Crystal	Symmetry	Case	Method	Remark	Atomic volume [Å³/atom]	experimental value
cubic TiBaO<sub>3</sub>	-	-1% biaxial strain in the (111) plane	rigid-ion Morse (force field)	-	12.6	unstrained TiBaO3 (Pm-3m): volume = 13.61 Å³/atom (diffraction)
FeSi-type CrSi	-	+1% uniaxial strain along [111]	PBEsol	-	11.8	unstrained CrSi (P213): volume = 12.33 Å³/atom (diffraction)
ZnSnSe<sub>2</sub>	#140	-	PET-OMAD-S (machine-learned potential)	doubtful	20.7	-
NaLiTa2O6	R32	+1.5% uniaxial strain along [1-100]	PET-OMat-S (machine-learned potential)	-	11.7	-
GeSb<sub>2</sub>Se<sub>2</sub>Te<sub>2</sub>	#160	-	LDA	-	27.1	-
RuNi	P4/mmm	-	r2SCAN	-	12.1	-
Sb<sub>2</sub>O<sub>3</sub>	#164	-	PET-MAD-S 1.6 (machine-learned potential)	-	14.1	Sb2O3 (Fd-3m): volume = 17.34 Å³/atom (diffraction)
Be3ZnO4	I-42m	-	PBEsol	-	8.0	-
orthorhombic NiSi	#62	-0.8% biaxial strain in the (001) plane	PBEsol	-	11.7	unstrained NiSi (Pnma): volume = 12.09 Å³/atom (diffraction)
Ga<sub>2</sub>TeSe	#160	-	PET-OMAD-S+D3(BJ) (machine-learned potential)	-	25.3	-
tetragonal LaC<sub>2</sub>	#139	at 2 GPa	PBE	-	16.7	LaC2 (I4/mmm) at ambient pressure: volume = 16.95 Å³/atom (diffraction)
FeTeSe	Pmn21	-	PET-OMat-S (machine-learned potential)	-	18.9	-
Ge<sub>4</sub>S<sub>7</sub>Se	#156	-	PBE+D3(BJ)	-	19.7	-
Al<sub>2</sub>PAs	#115	-	LAK	-	22.1	-
Mg<sub>3</sub>As<sub>2</sub>	#224	-	PBE+D3	-	23.1	volume = 22.70 Å³/atom (diffraction)
CoCsP<sub>3</sub>O<sub>9</sub>	#1	-	PBE+U	-	16.9	-
NiCoMoSi<sub>6</sub>	#156	-	SevenNet-0 (machine-learned potential)	-	13.9	-
Cs<sub>2</sub>SeBr<sub>6</sub>	#225	-	PBE	-	38.3	-
Mg<sub>2</sub>SSe	#156	-	PBEsol	-	24.8	-
TiNbS<sub>4</sub>	#187	-	GFN1-xTB (tight binding)	-	16.4	-
PbSn3O8	Cmmm	-	PBEsol	-	12.6	-
Al3As2Sb	P3m1	-1.5% uniaxial strain along [0001]	PET-MAD-S 1.6 (machine-learned potential)	-	24.8	-
HgPbSe<sub>2</sub>	#115	-	PBEsol	-	33.7	-
VHfN<sub>2</sub>	#187	-	PBE	-	10.2	-